Computed values

manganese iron gallium hydride (Mn₂Fe₄Ga₂H) (P4/mmm) was studied in r2SCAN, where its ΔHf equals -0.1 eV/atom.
the Pr-Ni-Sn compound PrNi₅Sn (P6₃/mmc) was studied in r2SCAN, where its bulk modulus B0 equals 144 GPa.
Within the study of adsorption in HSE06+D4 (starting from r2SCAN's structures), a (001)-oriented surface of scandium zirconium germanide (ScZrGe₄) (Amm2) is found to have a hydrogen adsorption energy E_ads at the HSE06-D4 level of -0.17 eV, a sulfur adsorption energy E_ads at the HSE06-D4 level of -1.64 eV and a ΔE_H* − ΔE_S* at the HSE06-D4 level of 1.47 eV.
the ordered Bi₂Te₂.₅S₀.₅ (201̄) surface (Cm) was studied in r2SCAN+rVV10, where its surface energy equals 0.4 J/m2.
Within r2SCAN, the BeZnSi₂As₄ (100) surface (I4̄) is found to have a surface energy of 0.9 J/m2.
Within RPBE, the C15 CaNi₂ (111) surface (slab: large) is found to have a ΔE_H (RPBE) of -0.77 eV.
A (100)-oriented surface of W-Cr compound WCr₂ (I4/mmm) was studied in r2SCAN, where its workfunction equals 3.8 eV.
Within r2SCAN, the (100) surface of Y8VNi7Bi8 (F-43m) is found to have a workfunction of 3.4 eV.
A (100)-oriented surface of Y-Pt-Cu compound Y₃Pt₅Cu₂ (P4/mbm) was studied in r2SCAN, where its workfunction equals 3.7 eV.
Within r2SCAN, the Fe-Co compound Fe₉Co₇ (Pm3̄m) is found to have a largest site-resolved magnetic moment of 3.04 μB, a magnetization of 2.45 T, an absolute value of the spin polarization at EF of 27 % and a min(E_non-FM) − EFM of 115 meV per magnetic atom.
Within r2SCAN, TaTeS (P2₁/m) is found to have a surface energy for the energetically favored orientation and termination of 0.05 J/m2 and a work function ϕ of the energetically favoured termination of the easiest-to-form crystal face of 5.32 eV.
A (101̄4)-oriented surface of Zr-Nb-Re compound Zr₂Nb₃Re (R3̄m) was studied in r2SCAN, where its surface energy equals 2.5 J/m2.
Within r2SCAN+rVV10, Sn₅SbTe₄ (R3̄m) is found to have a modulus of rigidity (G) of 25 GPa and a Young's modulus of 64 GPa.
Within r2SCAN, the Li-Ni-Ga compound LiNi₆Ga₆ (P6/mmm) is found to have a density of 7.66 g/cm^3, a formation energy ΔEcp relative to the most competing phases of 10 meV/atom, a cohesive energy (E_coh) of 3.97 eV/atom and a Fermi-level density of states of 0.43 per eV per atom.
praseodymium cobalt boride (PrCo₄B) (P6/mmm) was studied in r2SCAN, where its volume equals 13 Å³/atom. Experiment gives it a volume of 13.02 Å³/atom (diffraction).
Within RPBE, the Bi₃SbSe₆ (0001) surface (R3̄m) is found to have a ΔE_H (RPBE) of 1.17 eV.